Computed values

Al3W in Pm-3m | vdW-DF3-opt2 | mean atomic volume 15.3 Å³/atom
In6Au2AgNi3 in R-3 | r²SCAN | formation energy from the elements -0.16 eV atom⁻¹
SrKP in F-43m | DFT-LDA | lowest optical phonon frequency at Γ (imaginary shown as negative) 136.1 1/cm
AlAsO4 in P3_121, (0001)-plane biaxial strain: +1.5% | r²SCAN | lowest optical phonon frequency at Γ (imaginary shown as negative) 48.61 1/cm
PrAgGa2Al in I-4m2 | r²SCAN | mean atomic volume 20.1 Å³/atom
MoPt2-type Pt2V | GGA-PBEsol | mean atomic volume 14.2 Å³/atom [lab value: volume = 14.39 Å³/atom (diffraction)]
Ta2V3Co in R-3m | HSE (remark: without LO-TO splitting) | highest optical phonon frequency at Γ 371 1/cm
CdMg3O4 in Pmmm | HSE | calculated energy gap 3.45 eV
Ca6PdSb2Au3 in Immm | MACE-MPA-0 (machine-learned potential) | compression modulus 42 GPa
MgBaAsF in P4/nmm | DFT-LDA | mean atomic volume 21.8 Å³/atom
Ni6Ga4AlTl in I4/mmm | vdW-DF2 | DOS within ~0.4 eV of E_F 0.429 states/eV per atom
Ag2HOCl in P4mm | r²SCAN+D3(BJ) | mass density 6.031 g cm⁻³ | mean NN distance 1.885 Å | length of lattice vector a 4.624 Å | c lattice constant 3.454 Å | average of the 2 shortest interatomic distances from the Ag site 2.351 Å
SnGa2Te4 in C2/m | AM05 | DOS within ~0.2 eV of E_F 0.312 states/eV per atom
Sn2SeTe in Pmmn | SOGGA11 | formation energy from the elements -0.40 eV atom⁻¹
15R-SiC in R3m, under 20 GPa pressure | PET-OMat-S (machine-learned potential) | mean atomic volume 9.7 Å³/atom [lab value: SiC (P3m1) at ambient pressure: volume = 10.34 Å³/atom (diffraction)]
Heusler AlRh2Hf | PET-OMat-S (machine-learned potential) (remark: without LO-TO splitting) | highest optical phonon frequency at Γ 253 1/cm